DFT results

With AM05, we obtain for the (1 0 0) surface of titanium monosilicide (TiSi) (No. 65) (10.9 Å film) (remark: doubtful) a N(E) within ~0.2 eV of E_F of 0.651 states/eV per atom.

With r²SCAN, we obtain for the cubic rubidium tetrahydridoborate(0 0 1) surface (No. 216) (10.4 Å film) a CBM depth below vacuum of 0.49 eV.

With HSE, we obtain for WMoSe2S2 (No. 187) a calculated largest spacing between adjacent energy levels near the Fermi level of 1.513 eV and a calculated occupied-unoccupied gap of 1.513 eV. As measured, WMoSe2S2 (alloy, P63/mmc) has an optical gap of 1.74 eV (nanostructure, UV-Vis absorbance).

Calculations on Cs8BaPbBr12 (No. 148) with PET-OMat-S (machine-learned potential) yield a G_H of 4.73 GPa, an E_Hill of 12.15 GPa, a highest Γ-point phonon frequency of the simulation cell of 121.0 cm^-1, a Poisson's ratio ν_H in the Hill approximation of 0.283, a longitudinal sound velocity v_l (polycrystalline) of 2.027 km/s and a v_t (polycrystal) of 1.115 km/s.

Calculations on the (100) surface of PdNiGeSi (Pmn21) (8.4 Å film) with r²SCAN yield a calculated electronic band gap of 0.00 eV.

With GGA-PBE, we obtain for the (010) surface of Sc3InN4 (P21/m) (8.1 Å film) a surface energy per unit area of 2.31 J m⁻².

Calculations on Al_Sn in MoSn3S8 (No. 166) (1 in 6) with GGA-PBE (remark: doubtful) yield a N(E) within ~0.4 eV of E_F of 0.414 states/eV per atom.

With GGA-PBEsol, we obtain for O_N in B1 zirconium(III) nitride (1 in 16) a unit cell dimension a of 4.554 Å, an average of the 6 shortest interatomic distances from the doping site of 2.359 Å and a relative variation of the volume per atom of 0.120 %.

Calculations on Sc2TaNbO8 (No. 82) with GGA-PBE yield a ΔH_f of -3.08 eV/atom.

With PBE0, we obtain for Br_Se (site 1 of 5) in In6Ga2Se5S3 (No. 6) (20% Br) (remark: doubtful) a total spin magnetic moment of the cell of 0.250 μB and a highest spin magnetic moment among all atomic sites of 0.028 μB.

With GGA-PBE, we obtain for CoCu2Ti (No. 99) (remark: doubtful: it includes the strain energy of another functional's geometry) a ΔH_f of -0.07 eV/atom.

Calculations on the (1 0 0) surface of low cristobalite (silicon(IV) oxide) (5.1 Å film) with Tersoff (force field) yield a surface energy per unit area of 2.39 J m⁻². Measurements on SiO2 (amorphous) find a mean surface energy of 0.26 J/m² (296 K, total surface energy, anhydrous, heat of solution).

Calculations on Mg3CdF8 (No. 221) with GGA-PBEsol (remark: doubtful: the cell and its end members may not have kept one structure) yield a mixing energy relative to CdF2 and MgF2 in the Fm-3m structure of 31.46 meV per atom.

With SevenNet-0 (machine-learned potential), we obtain for KLaHf2O6 (No. 44) a ΔH_f of -3.32 eV/atom.

Calculations on P_O (site 4 of 4) in Re2MoO9 (No. 65) (1 in 18) with DFT-LDA yield a N(E) within ~0.4 eV of E_F of 0.379 states/eV per atom.

With r²SCAN, we obtain for Zn_Al in InScAlN3 (No. 156) (1 in 4) a unit cell dimension a of 3.151 Å, a unit-cell edge length c of 7.642 Å, an average of the 6 shortest interatomic distances from the doping site of 2.213 Å and a relative variation of the volume per atom of 1.365 %.

With HSEsol, we obtain for Va_Sb[0] in B3 aluminium antimonide (32-atom cell) (remark: doubtful) a calculated largest spacing between adjacent energy levels near the Fermi level of 0.817 eV, a total spin magnetic moment of the cell of 0.500 μB and a highest spin magnetic moment among all atomic sites of 0.024 μB. In experiments on undoped AlSb (F-43m), the band gap is 1.63 eV (300 K, bulk).

Calculations on In4AlSb2As3 (No. 5) with r²SCAN (remark: doubtful: it includes the strain energy of another functional's geometry) yield a ΔH_f of -0.35 eV/atom.

Calculations on B_Ga in luzonite AlGa3As4 (No. 215) (1 in 12) with PET-OMAD-S (machine-learned potential) yield a substitution energy E_sub of 1.37 eV.

Calculations on B_C in V2CN (No. 123) (25% B) with GGA-PBE yield a N(E) within ~0.4 eV of E_F of 0.620 states/eV per atom.

With GGA-PBEsol, we obtain for the α-cristobalite-like carbon dioxide(1 0 0) surface (4.1 Å film) (remark: doubtful: it includes the strain energy of another functional's geometry) a surface energy per unit area of -0.66 J m⁻².

With DFT-LDA, we obtain for ZrMoTe4 (No. 187) a N(E) within ~0.4 eV of E_F of 0.455 states/eV per atom.

With WC, we obtain for the InGaAlP3(11-20) surface (No. 156) (6.0 Å film) a CBM depth below vacuum of 4.89 eV.

With RPBE+D3, we obtain for an atomically thin sheet of gallium monosulfide (GaS) (No. 186) (3 layers) a directionally averaged hole effective mass (harmonic mean) of 4.997 m_e.